Al1 Ir1 Mg2 Pt2 in P4mm, No. 99
functional: DFT-r2SCAN
cell volume per atom: 15 Å³/atom

Cu1 K1 Mn2 P2 in P4/nmm, No. 129
functional: DFT-r2SCAN
cell volume per atom: 19 Å³/atom

Ag2 Ba1 Se2 in I4/mmm, No. 139
functional: DFT-r2SCAN
cell volume per atom: 25 Å³/atom

Ag2 C1 O3 in Cmcm, No. 63
functional: optB86b-vdW
cell volume per atom: 13 Å³/atom
lab value: Ag2 C1 O3 (P21/m): volume = 12.57 Å³/atom (diffraction)

alpha-Li2O, no spin
functional: DFT-r2SCAN
cell volume per atom: 8 Å³/atom
lab value: Li2O (Fm-3m): volume = 8.18 Å³/atom (diffraction)

C1 Co2 in Pnnm, No. 58
functional: DFT-PBE
cell volume per atom: 9 Å³/atom
lab value: volume = 9.38 Å³/atom (diffraction)

Ba2 O9 Sr2 Ta2 in P-3m1, No. 164
functional: r2SCANh
cell volume per atom: 15 Å³/atom

Co4 Mn1 Sc3 in Im-3m, No. 229
functional: DFT-r2SCAN
cell volume per atom: 14 Å³/atom

Mn2 Ni1 O6 Rb2 in C2/m, No. 12
functional: DFT-r2SCAN
cell volume per atom: 13 Å³/atom

Al2 Ca1 Ce1 Ni4 in P-6m2, No. 187
functional: DFT-r2SCAN
cell volume per atom: 17 Å³/atom

P1 Te2 Ti2 in P-3m1, No. 164
functional: r2SCAN+D4
cell volume per atom: 22 Å³/atom

Br4 I8 Sc2 Sn3 in C2/m, No. 12
functional: r2SCAN+rVV10
cell volume per atom: 37 Å³/atom

zircon-type HoVO4
functional: DFT-r2SCAN
cell volume per atom: 13 Å³/atom
lab value: volume = 12.98 Å³/atom (diffraction)

Ba2 Hg3 Mg4 Pt1 in P4mm, No. 99
functional: DFT-r2SCAN
cell volume per atom: 27 Å³/atom

Nb4Ir4Ga4Al in P-43m
functional: DFT-r2SCAN
cell volume per atom: 17 Å³/atom

Cl9 K3 Mo2 in P63/m, No. 176
functional: r2SCAN+rVV10
cell volume per atom: 25 Å³/atom
lab value: volume = 25.91 Å³/atom (diffraction)

Ca2 Na2 O6 in I213, No. 199
functional: DFT-r2SCAN
cell volume per atom: 12 Å³/atom

Cd2 I6 Sr1 in P-3m1, No. 164
functional: HSE06+D3
cell volume per atom: 37 Å³/atom

F6 Hg1 Pb2 in I4/mmm, No. 139
functional: r2SCAN+rVV10
cell volume per atom: 15 Å³/atom

Ca2 Fe1 Mo1 O6 in P21/c, No. 14
functional: DFT-PBE
cell volume per atom: 12 Å³/atom
lab value: volume = 11.52 Å³/atom (diffraction)

Ir1 W3 in Pm-3n, No. 223
functional: DFT-r2SCAN
cell volume per atom: 16 Å³/atom

Cd1 Pt3 in Cmmm, No. 65
functional: DFT-r2SCAN
cell volume per atom: 16 Å³/atom

Ge1 O4 Zr1 in I41/amd, No. 141
functional: DFT-r2SCAN
cell volume per atom: 12 Å³/atom
lab value: Ge1 O4 Zr1 (I41/a): volume = 10.41 Å³/atom (diffraction)

Cu3 Mn4 O12 Zr1 in Im-3, No. 204
functional: DFT-r2SCAN
cell volume per atom: 9 Å³/atom

F1 O3 P1 Sn1 in Cc, No. 9
functional: r2SCAN+rVV10
cell volume per atom: 14 Å³/atom
lab value: F1 O3 P1 Sn1 (P21/c): volume = 14.88 Å³/atom (diffraction)

Ba2 Ge5 S12 in P1, No. 1
functional: HSEsol
cell volume per atom: 24 Å³/atom

Bi1 La1 Pd1 in F-43m, No. 216
functional: r2SCAN+rVV10
cell volume per atom: 27 Å³/atom

Zr6FeAl2 in P-62m
functional: DFT-r2SCAN
cell volume per atom: 20 Å³/atom
lab value: volume = 20.29 Å³/atom (diffraction)

K2 S3 Sn1 in Pnma, No. 62
functional: DFT-r2SCAN
cell volume per atom: 29 Å³/atom

O5 Ru2 in C2/c, No. 15
functional: r2SCAN+rVV10
cell volume per atom: 10 Å³/atom

ZrTiAs in I4/mmm
functional: DFT-r2SCAN
cell volume per atom: 18 Å³/atom

Ac1 Ba2 Bi1 O6 in F-43m, No. 216
functional: DFT-r2SCAN
cell volume per atom: 18 Å³/atom